Crystal; Space group; System; Functional; Remark; Result; measured
β-GaS; P63/mmc; sheet, 3 layers; DFT-LDA; doubtful; average electron effective mass 0.54 mₑ; -
galena (lead(II) sulfide); Fm-3m; (001) surface plane, 8.8 Å film; DFT (PBE); -; surface energy γ 0.24 J m-2; -
Ga4TeSe3; P2/m; sheet, 1 layer; r²SCAN+D3(BJ); -; "mean distance to the closest neighbouring atom 2.468 Å; thickness t measured between outermost atomic centres 4.931 Å; a 3.841 Å; unit-cell edge length b 6.623 Å"; -
Sc₂Se₂Te; R3m; freestanding sheet, 1 layer; rev-vdW-DF2; doubtful; ionization potential (IP) 5.60 eV; -
YLaO₂I₂; Imma; freestanding sheet, 2 layers; optB88-vdW; -; EA 2.85 eV; -
ordered Na₁.₅Li₁.₅Sb (11-20); P3m1; 12.7 Å film; HSE06@PBE; -; ionization potential (IP) 4.00 eV; -
Al₂Ga₂InAs₅ (010); Cm; 4.1 Å film; DFT-LDA; -; ionization potential (IP) 5.43 eV; -
ordered ZnS₀.₅Te₀.₅; R3m; neutral sulfur on the tellurium site, 28-atom cell; r2SCAN meta-GGA; -; "average outward displacement of the defect's nearest neighbors -0.218 Å; largest displacement of a host atom 0.226 Å"; -
ordered CdSe₀.₅Te₀.₅ (11-20); P3m1; 4.4 Å film; DFT (PBEsol); -; EA 3.52 eV; -
Si₂GeC; P-4m2; -; PET-MAD-S 1.6 (machine-learned potential); -; average volume per atom 15.0 Å^3/atom; -
ordered CdS₀.₇₅Se₀.₂₅ (11-20); P3m1; 8.5 Å film; PET-OMAD-S (machine-learned potential); -; surface energy γ 0.35 J m-2; -
Pt₂LaSi₂; P4/nmm; -; r²SCAN+SOC; -; calculated E_g 0.00 eV; band gap 0 eV (CaBe2Ge2 type, a metal, no gap)
molybdenum monoarsenide; P6₃/mmc; tungsten substitutional on molybdenum (site 2 of 2), 1 in 16; DFT (PBE); doubtful: it includes the strain energy of another functional's geometry; ΔE_sub 0.75 eV; -
PbSnS2; Amm2; sheet, 1 layer; r²SCAN+rVV10; doubtful; calculated direct band gap 1.792 eV; -
ZrTiPTe₂; -; neutral vacancy on the tellurium sublattice (next to 2 Ti and 1 Zr) in a sheet, 20-atom cell, from the pure elements; DFT (PBE); -; E_f 1.78 eV; -
GaAlSc; Imma; -; r2SCAN meta-GGA; -; "electronic density of states near the Fermi level (within about 0.4 eV) 0.461 states/eV per atom; energy relative to the composition-weighted average of ScAl₂ and ScGa₂ in their Fd-3m forms -24.02 meV per atom"; -
layered hexagonal AlN; P63/mmc; (11-20) surface, 8.3 Å film; DFT-LDA; -; EA 2.89 eV; AlN (P63mc): electron affinity 1.9 eV
BiSbTe₃; R3m; freestanding sheet, 3 layers; PBE+D3(BJ); doubtful; EA 4.33 eV; -
titanium monosilicide; -; (001) thin film, about 10 Å thick, with Pt for the outermost Si; DFT (PBE); -; magnetic moment 0.10 μB/atom; -
Zn₃S₂Se (010); Cc; 17.2 Å film; DFT-LDA; -; calculated direct band gap 2.041 eV; -
Co2Pd; I4/mmm; (110) surface, 3.7 Å film; DFT (PBEsol); -; magnetic moment 1.41 μB/atom; -
SnCdS₂; R3m; freestanding sheet, 2 layers; PBE0@PBE; doubtful; ionization potential (IP) 7.25 eV; -
CdI2-type tin diselenide; -; freestanding sheet, 2 layers; r²SCAN+rVV10; -; EA 5.36 eV; SnSe2 (P-3m1): electron affinity 5.18 eV (n-type)
trigonal tellurium; P3₁21; -; DFT (PBEsol); -; average volume per atom 32.1 Å^3/atom; volume 33.77 Å³/atom (diffraction)